Benchmark for AgMo3O6(PO4)2 (P21/m)

Volume
- calculated, r2SCAN+U: 12.84 Å³/atom
- lab: 12.81 Å³/atom (diffraction)